First-principles data

When cubic GaAgPdHf in F$\bar{4}$3m is calculated with PBEsol+SOC, the calculated bandgap energy is 0.00 eV. When tetradymite-type Sb2SeTe2 in R-3m (+6.75% shear strain between [1-100] and [0001]) is calculated with LDA, the strain energy is 8.832 meV per atom and the shear stress is 1.080 GPa. When trigonal Sn$_2$HfS$_3$Se$_3$ in P3m1 is calculated with EV93, the m$_e$* is 0.49 mₑ. When cubic Al$_4$TiY in F$\bar{4}$3m is calculated with PBEsol, the cell volume per atom is 17.8 Å³/atom. When Pt5Cu in P4/mmm is calculated with r²SCAN, the DOS within ~0.2 eV of E$_F$ is 1.403 states/eV per atom, the Drude plasma energy ħω_p averaged over directions is 6.823 eV, the ħω_p,ab is 7.254 eV, the intraband plasma frequency ω$_p$ (E ∥ c) is 5.867 eV, the direction-averaged resistivity scaling figure of merit (ρ$_{0λ}$) is 5.284 10⁻¹⁶ Ω m² and the product of resistivity and electron mean free path in the ab plane is 4.659 10⁻¹⁶ Ω m². We ran SevenNet-0 (machine-learned potential) on rhombohedral ordered Sr$_{0.25}$Ba$_{0.75}$S in R$\bar{3}$m and found that its bulk elastic modulus is 42 GPa. We ran PBEsol on InAl4N5 in R3m and found that its C13 is 85.92 GPa, its C33 is 405.0 GPa, its C44 is 77.91 GPa, its Poisson's ratio (Voigt–Reuss–Hill average) is 0.277, its H$_V$ (empirical estimate) is 14.47 GPa and its aggregate compressional wave velocity V$_P$ is 8.540 km s⁻¹. When Mg2AlBiO6 in R3 is calculated with r²SCAN, the mass density is 5.904 g/cc, the average nearest-neighbour interatomic distance is 1.968 Å, the unit cell dimension a is 5.156 Å, the length of lattice vector c is 13.95 Å and the mean radius of the first coordination shell around the magnesium site is 2.090 Å. We ran PET-MAD-S 1.6 (machine-learned potential) on cubic RhYLiP in F$\bar{4}$3m (remark: without LO-TO splitting) and found that its maximum zone-center phonon frequency (no LO-TO splitting) is 319 cm⁻¹. When tetragonal VGe$_2$ in I4/mmm (shear strain of +5.4% between the [001] and [110] directions) is calculated with PBEsol, the DOS within ~0.2 eV of E$_F$ is 0.434 states/eV per atom, the Fermi-surface average of v$_F$ is 4.721 10⁵ m/s, the strain energy is 20.20 meV per atom and the shear stress is 8.320 GPa. When tetragonal Al$_2$Ga$_4$P$_3$As$_3$ in P$\bar{4}$m2 is calculated with r2SCANh, the calculated bandgap energy is 2.00 eV. We ran r²SCAN on orthorhombic Mo$_2$Ta in Cmme and found that its cell volume per atom is 16.4 Å³/atom. When monoclinic HfCs$_2$Br$_2$I$_4$ in C2/m is calculated with HSE06, the calculated direct band gap is 3.254 eV. When trigonal Al$_3$GaAs$_2$Sb$_2$ in P3m1 (shear strain of +1.12% between the [0001] and [11$\bar{2}$0] directions) is calculated with LDA, the strain energy is 0.260 meV per atom and the shear stress is 0.300 GPa. When monoclinic GaLaSe$_2$ in P2$_1$ (at 2 GPa) is calculated with HISS+SOC, the calculated direct band gap is 1.500 eV. When YMoO3 in Pnma is calculated with PBEsol (remark: not the ground state; doubtful), the cell volume per atom is 11.5 Å³/atom. When rhombohedral TiCl$_2$ in R3m is calculated with PBEsol+DMFT, the maximum PM-phase persistent d-shell moment is 0.061 μB and the maximum instantaneous local moment of a d shell is 1.549 μB. We ran PBEsol on monoclinic Au$_2$ScLuO$_6$ in P2/m (in the unit cell of ScGaAu$_2$O$_6$) and found that its lowest zone-center optical phonon frequency (negative if imaginary) is -70.36 cm⁻¹. We ran r2SCAN+SOC on rhombohedral RbCO$_3$ in R$\bar{3}$c ((11$\bar{2}$0) plane strained biaxially by -2.4%) and found that its cell volume per atom is 19.7 Å³/atom. As measured, unstrained RbCO3 (P21/c) has a volume of 15.37 Å³/atom (diffraction). When tetragonal BiLiSr in I4$_1$md is calculated with PET-OMat-S (machine-learned potential), the cell volume per atom is 31.0 Å³/atom. When Y3Ru2In in P4/mmm is calculated with PBEsol, the formation energy per atom is -0.39 eV atom⁻¹. We ran PBEsol on CaPb3 in Pm-3m and found that its calculated bandgap energy is 0.00 eV. As measured, it has a band gap of 0 eV (L1_2, a metal, no gap). We ran rVV10 on monoclinic PtSnS$_2$TeSe in C2/m (uniaxial strain ε = +1.2% along [010]) and found that its cell volume per atom is 24.6 Å³/atom. When orthorhombic HfBaS$_3$ in Cmmm is calculated with r2SCAN+SOC, the cell volume per atom is 25.0 Å³/atom.